Simulation summary

Compound & Space group & System & Theory & Remark & Volume [Å³ per atom] & experiment \\
\hline
wurtzite zinc selenide & - & - & LAK & - & 23.8 & volume = 22.39 Å³/atom (diffraction) \\
BiSnPdAu & P3m1 & - & PBE & - & 23.5 & - \\
VBC & P-6m2 & -1.2% biaxial strain in the (11-20) plane & MACE-MPA-0 (machine-learned potential) & - & 7.3 & - \\
ScKSiO$_{4}$ & P6$_{3}$ & - & PBEsol & - & 16.8 & - \\
Ti$_{8}$CN$_{3}$ & P2/m & +1.5% [010] uniaxial strain & r2SCAN & - & 12.6 & - \\
Ge$_{3}$Si & Pmn2$_{1}$ & -0.75% [001] uniaxial strain & PBEsol & - & 22.0 & - \\
In2PSb & P4/mmm & - & WC & - & 24.1 & - \\
CoRh & P$\bar{6}$m2 & - & rev-vdW-DF2 & - & 12.5 & - \\
NiCoFeRe & Pmmm & - & PBE & not the ground state & 11.5 & - \\
anatase HfO2 & I41/amd & - & SevenNet-0 (machine-learned potential) & - & 14.2 & HfO2 (P21/c): volume = 11.53 Å³/atom (diffraction) \\
Al$_{2}$LaYO$_{6}$ & R3 & - & r2SCAN & - & 11.8 & - \\
BaSrTi$_{2}$O$_{6}$ (BST50) & Amm2 & - & PBEsol & - & 12.2 & - \\
Zn$_{3}$PAs & Cmme & - & PBE & - & 19.8 & - \\
VCa$_{3}$N$_{3}$ & Cmcm & - & PET-OMAD-S (machine-learned potential) & - & 15.5 & volume = 16.02 Å³/atom (diffraction) \\
AlFeLa$_{2}$O$_{6}$ & R$\bar{3}$ & - & SevenNet-0 (machine-learned potential) & - & 11.8 & - \\
Mo$_{3}$WS$_{4}$Te$_{4}$ & Pm & - & rev-vdW-DF2 & - & 21.8 & - \\
SrCaZrTiO6 & P4/n & -1.2% uniaxial strain along [110] & PET-OMat-S (machine-learned potential) & - & 12.7 & - \\
ZnCd$_{5}$O$_{6}$ & P2/m & - & r2SCAN & - & 12.6 & - \\
Co2CrSi & Fm-3m & - & r2SCAN & - & 10.9 & - \\
Pb2SSe & R-3m & at 0.5 GPa & PBEsol & - & 26.7 & - \\
Ge$_{5}$SiN$_{8}$ & I$\bar{4}$ & - & PBE & - & 11.3 & - \\
Heusler LiAg2In & Fm-3m & - & PET-MAD-S 1.6 (machine-learned potential) & - & 17.9 & volume = 17.72 Å³/atom (diffraction) \\
Ca3Cu2O4Cl2 & I4/mmm & +0.5% biaxial strain in the (001) plane & PBE & - & 15.0 & - \\
CuF$_{2}$ (copper(II) fluoride) & Pbca & -1% [100] uniaxial strain & r²SCAN+rVV10 & - & 10.7 & unstrained CuF2 (P21/c): volume = 11.57 Å³/atom (diffraction) \\
Ag$_{6}$GeWS$_{8}$ & Pm & - & PET-OMat-S (machine-learned potential) & - & 23.5 & - \\
Pb$_{2}$InNbO$_{6}$ (lead indium niobate) & Amm2 & biaxial ε$_{∥}$ = -1%, (100) plane & PBE & - & 14.9 & - \\
VHfN$_{2}$ & P4/mmm & -1.2% [100] uniaxial strain & PBE & not the ground state & 10.5 & - \\
Ni$_{6}$Ir$_{2}$GeSi$_{7}$ & Pm & - & r2SCAN & - & 12.8 & - \\
SnSiO$_{4}$ & Imm2 & - & PBE & - & 21.5 & - \\
alpha-lithium gallate & - & -1.5% [0001] uniaxial strain & PBE+D3(BJ) & - & 8.9 & unstrained LiGaO2 (Pna21): volume = 10.75 Å³/atom (diffraction) \\
Mo$_{2}$WTaSi$_{8}$ & Pmmm & biaxial ε$_{∥}$ = +0.75%, (100) plane & r2SCAN & - & 13.8 & - \\
VHf$_{2}$TiO$_{8}$ & Pmmm & - & LDA & - & 10.9 & - \\